Computed values

Task: estimate the r2SCAN meta-GGA result for TaW₇ (Im-3m).
Answer: formation energy from the elements -0.05 eV atom⁻¹

Q: What does r2SCAN meta-GGA give for ordered Mg₀.₅Zn₀.₅Te (P3m1)?
A: The formation energy from the elements is -0.79 eV atom⁻¹.

Q: What does DFT (PBEsol) give for A15 Zr3Sn (Pm-3n)?
A: The formation energy from the elements is -0.43 eV atom⁻¹.

Q: What does DFT (PBEsol) give for hexagonal cadmium selenide?
A: The formation energy from the elements is -0.56 eV atom⁻¹.
In experiments on it, the formation enthalpy is -144.4 kJ/mol (298 K, third-law analysis of optical vapour pressures and published emf data).

Task: estimate the DFT (PBE) result for titanium monosilicide (TiSi) (Fm-3m).
Answer: formation energy from the elements -0.44 eV atom⁻¹
Experimentally, TiSi (Pnma) has a formation enthalpy of -143 kJ/mol, or -0.741 eV/atom (mass spectrometry).

Task: estimate the r2SCAN meta-GGA result for trinickel phosphide (Ni₃P) (P6₃22).
Answer: formation energy from the elements -0.15 eV atom⁻¹
Measurements on Ni3P (I-4) find a formation enthalpy of -220 kJ/mol.

Task: estimate the MACE-MPA-0 (machine-learned potential) result for WTaGe₂Si₂ (P4mm).
Answer: formation energy from the elements -0.20 eV atom⁻¹

Task: estimate the DFT (PBEsol) result for VNb₃N₄ (P-6m2).
Answer: formation energy from the elements -1.29 eV atom⁻¹